We ran PBE+U on W$_2$VNaO$_8$ (space group P2/c, monoclinic) and found that its maximum spin magnetic moment on a single atom is 1.880 μ_B.
When AlBiFe2O6 (space group R3, No. 146) (keeping the TiBiFe2O6 lattice) is calculated with PBE, the maximum spin magnetic moment on a single atom is 4.333 μ_B.
When SbFeSe$_3$ (space group R3, rhombohedral) (+1.6% axial strain along [11$\bar{2}$0] at fixed cross-section) is calculated with PBEsol, the maximum spin magnetic moment on a single atom is 2.754 μ_B, the strain energy is 1.239 meV/atom and the uniaxial stress (+ tensile, − compressive) is 1.233 GPa.
We ran PBE on AsVO4 (space group Cmcm) (remark: doubtful) and found that its maximum spin magnetic moment on a single atom is 1.826 μ_B.
We ran PBE on EuPbS2 (space group R-3m) (-4.5% biaxial strain in the (0001) plane) and found that its maximum spin magnetic moment on a single atom is 6.576 μ_B, its strain energy is 28.93 meV/atom and its average in-plane normal stress (+ tensile, − compressive) is -3.940 GPa.
We ran PBEsol on ZnMnCd$_2$S$_4$ (space group Cm, monoclinic) and found that its maximum spin magnetic moment on a single atom is 4.378 μ_B.
When CrCaCl$_5$ (space group C2/c, monoclinic) (ferromagnetically ordered) is calculated with PBEsol, the maximum spin magnetic moment on a single atom is 2.659 μ_B.
Experiment gives FeF2 (P42/mnm) an ordered moment of 4.05 μB (rutile, powder, for Fe, neutron diffraction). We ran WC on rutile iron difluoride and found that its maximum spin magnetic moment on a single atom is 3.764 μ_B.
When unstrained Mn2CaSb2 (P-3m1) is measured, the ordered moment is 3.46 μB (for Mn, neutron diffraction). We ran BLYP on Mn$_2$CaSb$_2$ (space group P$\bar{3}$m1, trigonal) (-2.4% equibiaxial strain in (0001), other strain components zero) and found that its maximum spin magnetic moment on a single atom is 3.917 μ_B, its strain energy is 10.09 meV/atom and its average in-plane normal stress (+ tensile, − compressive) is -2.540 GPa.
When CdV$_4$O$_8$ (space group C2/m, monoclinic) is calculated with PBE+U, the maximum spin magnetic moment on a single atom is 1.870 μ_B.
When VBiSr$_2$O$_6$ (space group I4mm, tetragonal) is calculated with PBE+U, the maximum spin magnetic moment on a single atom is 0.000 μ_B.
In experiments on CuF2 (P21/c), the ordered moment is 0.75 μB (for Cu, at 1.9 K, by neutron diffraction, on a powder). We ran HSEsol on CuF$_2$ (copper difluoride) (space group Pbca, orthorhombic) (remark: not the ground state) and found that its maximum spin magnetic moment on a single atom is 0.830 μ_B.
Measurements on unstrained FePS3 (monoclinic layered, C2/m) find an ordered moment of 4.52 μB (single crystal, for Fe, 2 K, single-crystal neutron diffraction). We ran r2SCAN on FePS$_3$ (iron thiophosphate) (space group C2/m, monoclinic) (+2.4% equibiaxial strain in (001), other strain components zero) (remark: not the ground state) and found that its maximum spin magnetic moment on a single atom is 3.343 μ_B.
When IrRuSr$_4$O$_8$ (space group C2/m, monoclinic) (biaxially strained by -3% in the (010) plane) is calculated with r2SCAN (remark: doubtful), the maximum spin magnetic moment on a single atom is 1.276 μ_B.
We ran PBEsol on NiSrK$_2$N$_6$O$_{12}$ (space group Fm$\bar{3}$, cubic) (under 1.5 GPa) and found that its maximum spin magnetic moment on a single atom is 1.367 μ_B.
When VTi$_2$HfO$_8$ (space group Pm, monoclinic) (uniaxial strain ∥ [100]: +1.6%) is calculated with r²SCAN+D3(BJ)-ATM, the maximum spin magnetic moment on a single atom is 0.785 μ_B.